Calculated properties

KInTe₂ in I4/mcm, substitutional Pb on the In site (PbIn), 1 in 8
functional: DFT (PBEsol)
ΔE_sub: 0.81 eV

InGaAs₂(112̄0) in R3m, 8.4 Å film
functional: DFT (r2SCAN)
remark: doubtful: it includes the strain energy of another functional's geometry
surface formation energy: 0.56 J/m²

In₃GaP₄ in P4̄3m
functional: DFT (PBE)
G_VRH: 34.61 GPa
Hill-averaged Young's modulus: 87.80 GPa
maximum zone-centre phonon frequency ω_max of the modelled cell: 317.0 1/cm
mixing energy relative to InP and GaP in the F4̄3m structure: 16.52 meV per atom
Poisson's ratio (Hill): 0.269
estimated Vickers hardness (empirical correlation): 5.226 GPa

GeSi₂N₄ in P2₁/m, neutral Ge vacancy defect (VGe), 28-atom cell
functional: DFT (LDA)
remark: doubtful: the moment doesn't fit the electron count, so bands are partly filled on this k-mesh
net magnetic moment of the simulation cell (spin only): 1.851 Bohr magnetons
maximum spin magnetic moment on a single atom: 0.581 Bohr magnetons

Ga₃AsSb₂(100) in I4̄m2, 4.2 Å film
functional: DFT (LDA)
average nearest-neighbor distance: 2.491 Å
slab thickness d between the centres of the outermost atoms: 3.091 Å
minimum distance between any two atoms: 2.380 Å

AlGa₃H₁₂ in R3̄m
functional: PET-OMat-S (machine-learned potential)
formation energy per atom: 0.16 eV per atom

Ag₃Sb in Pmmn, substitutional Si on the Sb site (SiSb), under +2% of biaxial strain in the (010) plane, 25% Si
functional: r²SCAN+rVV10
average DOS within approximately ±0.4 eV of the Fermi level: 0.238 states/eV per atom

MoCoNi₃Si₇ in R3m
functional: DFT (PBEsol)
remark: doubtful: it relaxed to a cell whose proportions differ from the given one's by over 8%
average DOS within approximately ±0.4 eV of the Fermi level: 0.437 states/eV per atom

Zn₈S₄Se₃Te in Pm
functional: DFT (PBEsol)
remark: doubtful: it includes the strain energy of another functional's geometry
formation energy per atom: -0.63 eV per atom

marcasite-type RuP₂(100), 7.7 Å film
functional: DFT (PBEsol)
workfunction: 4.97 eV

RhNiAs in P4/nmm, neutral Rh vacancy defect (VRh), 24-atom cell
functional: DFT (r2SCAN)
average DOS within approximately ±0.4 eV of the Fermi level: 0.323 states/eV per atom

SnGeO₄(100) in P4̄2₁m, 9.3 Å film
functional: MS2
ionisation energy: 8.25 eV

BN in P6̄m2, 2D slab, 2 layers
functional: MS2
calculated bandgap energy: 4.89 eV
observed: BN (P-6m2): optical gap = 6.15 eV (nanostructure, 1 layer, 4 K, deep-UV reflectance contrast)

NaSc₃HgSb₃As in R3m
functional: vdW-DF-C09
me*: 0.14 m_0

NaLiC₂ in C2, neutral interstitial H atom (Hᵢ), 24-atom cell
functional: RPBE
net magnetic moment of the simulation cell (spin only): 1 Bohr magnetons
maximum spin magnetic moment on a single atom: 0.703 Bohr magnetons

PtIr(112̄0) in R3̄m, 6.9 Å film
functional: DFT (PBEsol)
average DOS within approximately ±0.2 eV of the Fermi level: 1.651 states/eV per atom

alpha-PbO2-type SnO₂(100), 4.7 Å film
functional: DFT (r2SCAN)
ionisation energy: 8.24 eV
observed: SnO2 (P42/mnm): ionisation energy = 7.9 eV (valence band maximum relative to vacuum)

Nb₂MnSi₆(001) in C222, 6.5 Å film
functional: DFT (PBE)
surface formation energy: 1.95 J/m²

Na₂AlGaSi₄O₁₂ in C2
functional: DFT (PBE)
mean atomic volume: 10.7 Å³ per atom

KI, (001) slab, about 11 Å thick, with Na for the outermost K
functional: DFT (PBE)
average nearest-neighbor distance: 3.328 Å
geometric thickness (center to center of the outermost atoms): 6.936 Å
distance from a substituted site to the nearest host atom in the film: 3.188 Å

SnGeSi6 in Cm
functional: DFT (r2SCAN)
average distance between Ge and its 4 nearest neighbours: 2.458 Å
average distance between Sn and its 4 nearest neighbours: 2.572 Å

InAl₃P₄(112̄0) in P3m1, 5.9 Å film
functional: DFT (PBE)
calculated minimum direct band gap: 1.276 eV

Al₆As₂PSb₃ in Cm
functional: SevenNet-l3i5 (machine-learned potential)
G_VRH: 24.33 GPa
Hill-averaged Young's modulus: 63.93 GPa
maximum zone-centre phonon frequency ω_max of the modelled cell: 361.2 1/cm
mixing energy relative to Al₂AsSb and Al₂PSb in the R3m structure: -0.629 meV per atom

Si₃GeC₄, 2D slab
functional: revTPSS
remark: doubtful: it includes the strain energy of another functional's geometry
alloy formation energy referenced to the corresponding SiC and GeC sheets: 3.021 meV per atom